When Li9NiCo5Si5O20 in Pc is calculated with r2SCAN+U, the net spin moment is 0.00 μB/atom. We ran DFT-r2SCAN on Ga$_{8}$Os$_{4}$Y$_{3}$ in No. 221 and found that its density ρ is 9.71 g/cm³, its E$_{compound}$ − E$_{competing}$ phases is 236 meV per atom, its cohesive energy of the solid is 4.76 eV per atom and its DOS at E$_{F}$ is 0.51 per eV per atom. When a (0 1 0)-oriented surface of Cs$_{2}$GeCl$_{4}$ in No. 62 is calculated with r2SCAN+rVV10, the specific surface energy is 0.21 J m-2. We ran DFT-HSE06 on lithium gallate in No. 122 and found that its computed band gap is 5.08 eV. In experiments on LiGaO2 (orthorhombic, Pna21), the band gap is 5.6 eV. When orthorhombic silver thiogallate is calculated with HSE06+D3, the volume is 20.9 Å^3/atom. When AgGaS2 (I-42d) is measured, the volume is 21.30 Å³/atom (diffraction). When CuPt$_{3}$Co in No. 160 is calculated with DFT-r2SCAN, the volume is 13.9 Å^3/atom. We ran DFT-HSE06 on Li11CuMo6O24 in P1 (carriers: holes) and found that its assured valence-band density of states effective mass at the HSE06 level is 15.69 mₑ, its HSE06 hole complexity factor is 0.0, its assured hole Fermi surface complexity factor (HSE06) is 0.0 and its smallest HSE06 direct gap between the top two valence bands near the band edge is 0.10 eV. When Mo$_{3}$Ti$_{6}$CsC$_{6}$O$_{6}$ in No. 189 is calculated with DFT-r2SCAN, the shear modulus of elasticity is 47 GPa and the elastic modulus is 122 GPa.